* BaLuAgSe3 (Cmcm): DFT-PBEsol εs 17.6
* Al2B2GaN5 (Imm2): DFT-PBEsol (remark: doubtful) hole effective mass mh* harmonically averaged over directions 0.688 m_0
* hexagonal beta-CCuNS, -1% biaxial strain parallel to (10-10): SCAN0 theoretical bandgap energy 4.13 eV; vs expt.: unstrained CCuNS (P63mc): band gap 3.6 eV
* LaMn2Ga2 (I4/mmm): DFT-r2SCAN (remark: not the ground state) ΔHf -0.44 eV per atom
* Cd2CuGaTe4 (I-4): HSE12s (remark: without LO-TO splitting) maximum zone-center phonon frequency (no LO-TO splitting) 209 cm^-1
* Cu6S2Se (I4/mmm): DFT-HSE06 theoretical direct gap Eg,dir 0.162 eV
* GeNbRh (F-43m): MACE-MPA-0 (machine-learned potential) atomic volume 18.2 A^3/atom
* Ca2CdNSn (P4/mmm): MACE-MPA-0 (machine-learned potential) bulk modulus B0 54 GPa
* Ga3TiV2 (Cmmm), under uniaxial strain of -2.4% in the [010] direction: r2SCAN+SOC mean density of states in a window of roughly ±0.2 eV centred on EF 0.483 states/eV per atom, E_strain 3.040 meV per atom, uniaxial stress (tension positive) -2.755 GPa
* OPdRb2Se (Imm2): r2SCAN+D3(BJ)-ATM atomic volume 23.6 A^3/atom
* AuCuO6V2 (R3): DFT-HSE06 atomic volume 11.8 A^3/atom
* RuTaVW (P4mm), under uniaxial strain of -1.5% in the [110] direction: DFT-PBEsol atomic volume 14.8 A^3/atom